Computed values

bismuth sulfide (Bi2S3) [P-1], Bi-site Ti (Ti_Bi) (site 2 of 3), 1 of 12 replaced by hybrid DFT (HSE06) (remark: doubtful) -> calculated widest band gap in the vicinity of the Fermi level 1.257 eV; vs measured: undoped Bi2S3 (orthorhombic, Pnma): band gap = 1.25 eV
MgGeAs2 [I-42d], Mo substituting for Mg, 1 in 8 by DFT (r2SCAN) -> calculated widest band gap in the vicinity of the Fermi level 0.351 eV, calculated energy gap between occupied and unoccupied states 0.298 eV
tetradymite-type Sb₂SeTe₂, lutetium-for-antimony substitution, substituted fraction x = 1/14 by r2SCANh (remark: doubtful) -> calculated widest band gap in the vicinity of the Fermi level 0.867 eV, calculated energy gap between occupied and unoccupied states 0.867 eV; vs measured: undoped Sb2SeTe2 (R-3m): band gap = 0.34 eV (296 K, optical transmission)
BiSAt [P21/m] by rVV10 -> calculated widest band gap in the vicinity of the Fermi level 1.075 eV, calculated energy gap between occupied and unoccupied states 1.075 eV
cesium lithium hafnium selenide (Cs2Li2HfSe4) [C222], neutral O at an interstitial site (O_i), supercell size: 36 atoms by BLYP -> calculated widest band gap in the vicinity of the Fermi level 2.491 eV, calculated energy gap between occupied and unoccupied states 2.491 eV
rubidium copper hafnium telluride (Rb2Cu2HfTe4) [C222], Te-site Bi (Bi_Te), 1 of 16 replaced by ωB97X (remark: doubtful) -> calculated widest band gap in the vicinity of the Fermi level 5.000 eV
K2LiBO3 [C2], B-site Hg (Hg_B), 1 of 4 replaced by hybrid DFT (HSE06) -> calculated widest band gap in the vicinity of the Fermi level 2.534 eV, calculated energy gap between occupied and unoccupied states 1.982 eV, total spin moment per cell 1 μ_B, highest spin magnetic moment among all atomic sites 0.734 μ_B
high-temperature hexagonal BaAl2O4, O-site P (P_O) (5-fold site), 1 of 24 replaced by hybrid DFT (HSE06) -> calculated widest band gap in the vicinity of the Fermi level 2.790 eV, calculated energy gap between occupied and unoccupied states 1.089 eV, total spin moment per cell 1 μ_B, highest spin magnetic moment among all atomic sites 0.343 μ_B; vs measured: BaAl2O4 (P63): optical gap = 6.5 eV (roughly, at 10 K, by ultraviolet excitation spectroscopy, on a powder)
delafossite CuAlO2 [R-3m] by HSEsol -> calculated widest band gap in the vicinity of the Fermi level 3.559 eV, calculated energy gap between occupied and unoccupied states 3.559 eV
indium gallium aluminum arsenide (In2GaAl3As6) [P31m], neutral In on the Al site (In_Al), supercell size: 36 atoms by DFT (r2SCAN) -> calculated widest band gap in the vicinity of the Fermi level 1.226 eV, calculated energy gap between occupied and unoccupied states 1.226 eV
2H-ZnS by DD-RSH-CAM -> calculated widest band gap in the vicinity of the Fermi level 4.009 eV, calculated energy gap between occupied and unoccupied states 4.009 eV; vs measured: band gap = 3.91 eV (2H, 2 K, gap at Gamma)
Sr3CaIrO6 [R-3c], Cl substituting for O, 1 in 24 by evGW@r2SCAN -> calculated widest band gap in the vicinity of the Fermi level 2.102 eV
cesium mercury indium selenide (CsHg2InSe4) [I222], Hg-site Au (Au_Hg), 1 of 8 replaced by DFT (PBEsol) -> calculated widest band gap in the vicinity of the Fermi level 1.358 eV, calculated energy gap between occupied and unoccupied states 0.021 eV
BaZnOS [Pca2_1], neutral missing S atom (v_S), supercell size: 32 atoms by DD-r2SCANH -> calculated widest band gap in the vicinity of the Fermi level 3.069 eV, calculated energy gap between occupied and unoccupied states 3.069 eV; vs measured: undoped BaZnOS (orthorhombic): band gap = 3.9 eV
Cd2ZnSSe2 [Pm], neutral missing Cd atom (v_Cd) (site 1 of 4), supercell size: 48 atoms by DD-r2SCANH (remark: doubtful: a hybrid seldom loses a moment, so this one has probably kept a false state from its start) -> calculated widest band gap in the vicinity of the Fermi level 1.473 eV, total spin moment per cell 0.000 μ_B, highest spin magnetic moment among all atomic sites 0.216 μ_B
tantalum cobalt germanide (TaCoGe) [F-43m] by GW (G0W0 from r2SCAN) -> calculated widest band gap in the vicinity of the Fermi level 1.377 eV, calculated energy gap between occupied and unoccupied states 1.377 eV
yttrium scandium indium nitride (Y3Sc3In2N8) [P2/m] by DD-r2SCANH -> calculated widest band gap in the vicinity of the Fermi level 1.924 eV, calculated energy gap between occupied and unoccupied states 1.924 eV
barium sulfide (BaS2) [C2/c], S-site Se (Se_S), 1 of 16 replaced by PBEsol+D3 -> calculated widest band gap in the vicinity of the Fermi level 1.397 eV, calculated energy gap between occupied and unoccupied states 1.397 eV; vs measured: BaS2 (C2/c): optical gap = 2.7 eV (give or take 0.1, taken as an indirect gap, at room temperature, from a Tauc plot of transmittance, on a polycrystalline film)
cubic BaSnO3, Ba-site Gd (Gd_Ba), 12.5% Gd doping by hybrid DFT (HSE06) -> calculated widest band gap in the vicinity of the Fermi level 2.600 eV, calculated energy gap between occupied and unoccupied states 0.000 eV; vs measured: BaSnO3 (cubic perovskite, Pm-3m): band gap = 2.99 eV (single crystal, 298 K, indirect, melt-grown, undoped, optical absorption)
MgZn5S4Se2 [Cm], Zn-site Ga (Ga_Zn) (site 4 of 5), 1 of 10 replaced by hybrid DFT (HSE06) -> calculated widest band gap in the vicinity of the Fermi level 2.285 eV, calculated energy gap between occupied and unoccupied states 0.000 eV
RbZn2BO3Br2 [R32], Hg substituting for Zn, 1 in 8 by r2SCAN0 -> calculated widest band gap in the vicinity of the Fermi level 5.688 eV, calculated energy gap between occupied and unoccupied states 5.688 eV; vs measured: undoped RbZn2BO3Br2 (R32): optical gap = 5.79 eV (UV absorption edge)
frankdicksonite (BaF2) by DFT (LDA) -> calculated widest band gap in the vicinity of the Fermi level 6.463 eV, calculated energy gap between occupied and unoccupied states 6.463 eV; vs measured: band gap = 10.5 eV
vanadium tantalum oxide (VTaO4) [I4_1md], Ta-site Zr (Zr_Ta), 1 of 6 replaced by revM11 (remark: doubtful: the run may have ended in a false, metastable or unconverged electronic or spin state) -> calculated widest band gap in the vicinity of the Fermi level 1.004 eV, calculated energy gap between occupied and unoccupied states 0.000 eV
strontium indium iodide (SrIn2I4) [C2/m], I-site Br (Br_I) (3-fold site), 1 of 20 replaced by hybrid DFT (HSE06) -> calculated widest band gap in the vicinity of the Fermi level 2.809 eV, calculated energy gap between occupied and unoccupied states 2.809 eV